PET-OMAD-S (machine-learned potential) predicts that a (11-20) slab of Ga$_{3}$AlAs$_{4}$ [R3m, rhombohedral] (4.0 Å slab) has a surface energy σ of 0.59 J m-2.
GGA-PBEsol gives the (11-20) surface of HgZn4Se3Te2 [R3m] (8.3 Å film) a mean nearest-neighbour distance of 2.478 Å, a film thickness t from the outermost nuclear positions of 7.662 Å and a shortest interatomic distance of 2.384 Å.
GGA-PBEsol predicts that a neutral C-on-B antisite defect in BC$_{2}$As [Pmm2, orthorhombic] (+1% biaxial strain in the (100) plane, 32-atom supercell) has an electronic DOS in a window of about ±0.4 eV centered on the Fermi energy of 0.080 states/eV per atom.
LDA gives a Zr-for-Hf substitution in HfFe$_{2}$ [Fd-3m, cubic] (12.5% Zr-doped) an electronic DOS in a window of about ±0.4 eV centered on the Fermi energy of 1.246 states/eV per atom, a near-E$_{F}$ spin polarization of -13.39 %, a net spin magnetic moment per cell of 14.63 μ_B and a highest spin moment of any atom of 1.051 μ_B.
rSCAN predicts that rock salt zirconium(III) nitride has an electronic DOS in a window of about ±0.4 eV centered on the Fermi energy of 0.328 states/eV per atom.
HSE06@PBE predicts that a (11-20) slab of MgZnSSe [R3m, rhombohedral] (4.0 Å slab) has an ionization potential of 7.04 eV.
HSE06@PBE gives a (0001) slab of SrCd$_{2}$P$_{2}$ (thickness t ≈ 15 Å (ordered-cell indices), Mg substitution at the outermost Cd sites) a CBM depth below vacuum of 2.43 eV.
LDA gives rutile iridium(IV) oxide a ΔH$_{f}$ of -1.24 eV atom⁻¹. As measured, it has a formation enthalpy of -57.7 kcal/mol (TiO2 type, 298 K).
GGA-PBEsol predicts that TiFe$_{3}$N [Pm-3m, cubic] (remark: doubtful) has a total magnetic moment per atom of 0.24 μ_B/atom.
EAM (force field) gives a (11-20) slab of PdAu [P-6m2, hexagonal] (8.4 Å slab) a surface energy σ of 1.42 J m-2.
vdW-DF gives a Ge-for-Si substitution in Cu$_{2}$HgSiSe$_{4}$ [I-4, tetragonal] (substituted fraction x = 1/4) (remark: doubtful: it includes the strain energy of another functional's geometry) a substitution energy of 0.26 eV.
SevenNet-l3i5 (machine-learned potential) gives a Ge-for-Si substitution (site 1 of 4) in TiTaSi$_{4}$ [C2, monoclinic] (substituted fraction x = 1/20) a substitution energy of 0.34 eV.
WC gives Co2FeSi [Fm-3m] a mean Fermi speed of 2.648 10⁵ m/s and a highest spin moment of any atom of 2.670 μ_B. When it is measured, the ordered moment is 2.6 μB (L2_1 full Heusler, for Fe, 300 K, XMCD at L2).
HSE06@PBE predicts that a (010) slab of AlBN$_{2}$ [Cm, monoclinic] (8.1 Å slab) has an ionization potential of 5.60 eV.
r²SCAN gives a neutral Ge vacancy defect (site 3 of 7) in SiGe$_{7}$ [P3m1, trigonal] (72-atom host supercell, Si-rich regime) (remark: doubtful: it includes the strain energy of another functional's geometry) an energy of formation of 2.77 eV.
GGA-PBEsol predicts that a neutral W-on-Mo antisite defect in MoWN$_{2}$ [P-6m2, hexagonal] (32-atom supercell) has an average outward movement of the atoms coordinating the defect site of -0.020 Å and a largest displacement of a host atom of 0.021 Å.